Simulation summary

compound & space group & theory & bandgap (r2SCAN, SOC included) [eV] & measured \\
\hline
NaLiSnSe$_{2}$ & C2/m, no. 12 & r2SCAN + spin-orbit coupling & 1.53 & - \\
RbSrGaF6 & P312 & r2SCAN + spin-orbit coupling & 6.75 & - \\
C$_{10}$H$_{10}$Br$_{4}$Cl$_{2}$N$_{2}$O$_{2}$U & P$\bar{1}$, no. 2 & r2SCAN + spin-orbit coupling & 2.12 & - \\
SrLa$_{2}$O$_{4}$ & Fd$\bar{3}$m, no. 227 & r2SCAN + spin-orbit coupling & 4.23 & - \\
Ba$_{3}$Bi$_{2}$Se$_{6}$ & C2/m, no. 12 & r2SCAN + spin-orbit coupling & 0.62 & - \\
Ca$_{3}$Ti$_{2}$O$_{7}$ & Cmcm, no. 63 & r2SCAN + spin-orbit coupling & 2.69 & Ca3Ti2O7 (Cmc21): band gap 3.94 eV (single crystal, 300 K, optical absorption) \\
CuRhS$_{2}$ & P2$_{1}$/m, no. 11 & r2SCAN + spin-orbit coupling & 0.84 & - \\
AgBr2Cl & Cm & r2SCAN + spin-orbit coupling & 0.85 & - \\
In$_{4}$SeS$_{3}$ & Pmn2$_{1}$, no. 31 & r2SCAN + spin-orbit coupling & 1.11 & - \\
NaLi$_{2}$BO$_{3}$ & P2$_{1}$/c, no. 14 & r2SCAN + spin-orbit coupling & 4.76 & - \\
Rb$_{6}$ZnCl$_{8}$ & R$\bar{3}$, no. 148 & r2SCAN + spin-orbit coupling & 4.95 & - \\
CsYSiS4 & P21 & r2SCAN + spin-orbit coupling & 3.24 & CsYSiS4 (orthorhombic): band gap 3.8 eV \\
CaPdP$_{2}$O$_{7}$ & Imma, no. 74 & r2SCAN + spin-orbit coupling & 0.76 & - \\
CaBiGaO$_{5}$ & C2/c, no. 15 & r2SCAN + spin-orbit coupling & 1.77 & - \\
La$_{2}$AgCuO$_{2}$Se$_{2}$ & P$\bar{4}$m2, no. 115 & r2SCAN + spin-orbit coupling & 1.66 & - \\
PdLi$_{2}$I$_{6}$ & P$\bar{3}$1m & r2SCAN + spin-orbit coupling & 0.44 & - \\
In$_{4}$Sb$_{2}$S$_{9}$ & P$\bar{3}$c1, no. 165 & r2SCAN + spin-orbit coupling & 1.11 & - \\
LiAg$_{3}$O$_{2}$ & Ibam, no. 72 & r2SCAN + spin-orbit coupling & 1.01 & - \\
NaCl-type LuN & - & r2SCAN + spin-orbit coupling & 0.16 & band gap 1.55 eV (rock-salt) \\
Cs3InCl4 & Cmcm & r2SCAN + spin-orbit coupling & 3.52 & - \\
Na2Si2O5 & P21/c & r2SCAN + spin-orbit coupling & 5.21 & - \\
K2ZnSe2 & Ibam & r2SCAN + spin-orbit coupling & 2.77 & band gap 3.4 eV (powder, diffuse reflectance) \\
Ba6SrZr(BO3)6 & R-3 & r2SCAN + spin-orbit coupling & 4.68 & - \\
C7H18N2O6 & P21 & r2SCAN + spin-orbit coupling & 4.08 & - \\